Compound, Space group, Case, expt., Method, Average volume per atom [Å³/atom]
HfIr3, Pm-3m, -, volume = 15.23 Å³/atom (diffraction), r2SCAN meta-GGA, 15
KYS₂, P3̄m1, -, "KYS2 (R-3m): volume = 25.54 Å³/atom (293 K, diffraction)", PET-OMat-S (machine-learned potential), 27
ordered Cd₀.₈Hg₀.₂S₀.₂Se₀.₈, R3m, -, -, SOGGA, 27
La₂YScO₆, R3, -, -, SevenNet-0 (machine-learned potential), 16
MnCo, Pmma, -, -, mBEEF, 10
MgCd2Zn2S5, Imm2, -1% biaxial strain in the (001) plane, -, HSE06 hybrid DFT, 22
SrIrZn₂, R3m, -, -, DFT (PBEsol), 22
epsilon1-Cu3Ge, Pmmn, -0.5% uniaxial strain along [001], -, MACE-MPA-0 (machine-learned potential), 13